Formula	Space group	Case	Functional	Remark	Theoretical band-gap energy [eV]	measured
NbZrSnO6	P3m1	on the lattice of NbZrTiO6	DFT-PBE	-	0.00	-
TiHf2SiO8	Cmm2	-2% biaxial strain in the (100) plane	DFT-PBE	-	2.17	-
Mo2NbTaS8	Imm2	-	GFN1-xTB (tight binding)	-	0.00	-
InGaAlSb3	P3m1	-1% uniaxial strain along [1-100]	DFT-PBEsol	-	0.00	-
Hf2N2ClBr	-	nanosheet	HSE06@PBE	-	3.31	-
SnSiGe2	Cm	-3% biaxial strain in the (100) plane	DFT-PBE	-	0.00	-
Cu5In3O4	Cm	-3% biaxial strain in the (010) plane	revPBE	-	0.00	-
neodymium oxysulfide (Nd2O2S)	P-3m1	-	DFT-r2SCAN	-	1.45	band gap 4.28 eV (optical band gap)
hexagonal Laves phase Fe2Ti	-	+2.4% uniaxial strain along [0001]	DFT-PBEsol	doubtful	0.00	-
SnMgS3	P1	on the lattice of MgTiS3	DFT-HSE06	-	1.56	-
BaSi2	P6/mmm	at 1.5 GPa	DFT-PBE	-	0.00	BaSi2 (Pnma) at ambient pressure: band gap 1.3 eV
IGZO (InGaZnO4)	R3m	-	DFT-HSE06	-	3.10	InGaZnO4 (phase not stated): band gap 3.4 eV